Simulation summary

compound	space group	method	volume [Å³ per atom]	observed
Sc4W2Zn3C3	C2/c	r²SCAN	15.2	-
KNpF6	R-3m	r²SCAN+U	26.1	-
La2Co2Si	R-3m	r²SCAN+rVV10	22.5	-
Ca2Cu2As3	Cmcm	r²SCAN	19.9	-
CaLa2MnO6	R-3	r²SCAN+U	13.0	-
Ga2TeSeS	Cc	r²SCAN+rVV10	25.8	-
La2PtGa3	Pmm2	r²SCAN	23.5	-
Y6C2Te3S	C2/m	r²SCAN	23.3	-
Ir6Zn5Sn	Immm	r²SCAN	14.1	-
Zn5Al3	Cmmm	r²SCAN	15.1	-
Nd2Ni2Cd	P4/mbm	r²SCAN	21.4	volume = 21.33 Å³/atom (diffraction)
Aurivillius-phase BaBi2Ta2O9	I4/mmm	r²SCAN	13.7	volume = 14.09 Å³/atom (diffraction)
La2CoN2	I4/mmm	r²SCAN	17.2	-
Li4TaVO6	C2	r²SCAN+U	9.2	-
Rb3K3Se4S2	P-62m	r²SCAN+rVV10	34.7	-
Sc2CrAuC	P4/mmm	r²SCAN	16.1	-
LaNi3Al9	R32	r²SCAN	16.5	-
FeGe2	Fm-3m	r²SCAN	16.1	-
SrPd4SnAs2	P4/mmm	r²SCAN	19.6	-
Y4Sc3S8	C2/m	r²SCAN	20.8	-
SrCdAs2O7	P-1	r²SCAN	13.7	-
RbCu2SbBr6	R-3	r²SCAN+rVV10	34.1	-
Na2PbNiF8	Cmmm	r²SCAN+U	13.9	-
Ba3CaGe2	Ibam	r²SCAN	37.9	-